Calculated properties

* orthorhombic Al2W3O12 (aluminum tungstate) (Pbcn): optB86b-vdW (remark: without LO-TO splitting) highest-frequency Γ mode without LO–TO splitting 1033 cm⁻¹
* monoclinic CsBi4Te6 (cesium bismuth telluride) (C2/m), r2SCAN+rVV10 optimized structure: HSE06 computed electronic band gap 0.7 eV; vs observed: band gap = 0.1 eV (approximate value)
* tetragonal Na2ZnGe2Se6 (I4/mcm): optB88-vdW lattice constant a 7.808 Å, unit-cell edge length c 18.975 Å; vs observed: a = 7.757, c = 18.734 Å (293 K, diffraction)
* monoclinic Zn2MoO4(TeO3) (P2_1): PBEsol atomic volume 14 Å³/atom; vs observed: volume = 14.14 Å³/atom (293 K, diffraction)
* orthorhombic BaMnF4 (barium manganese fluoride) (Cmc2_1): PBE0 ΔEf -3.5 eV per atom
* hcp hafnium: r2SCAN crystal cohesive energy 6.36 eV per atom; vs observed: cohesive energy = 619 kJ/mol, or 6.42 eV per atom (0 K)
* cubic Cs2KMnF6: SCAN elastic stiffness constant C33 76.8 GPa, elastic stiffness constant C44 15.8 GPa, elastic stiffness constant C66 15.8 GPa
* monoclinic hafnium oxide (P2_1/c): r2SCAN ΔEf -3.8 eV per atom; vs observed: formation enthalpy = -1113 kJ/mol (monoclinic, 298 K)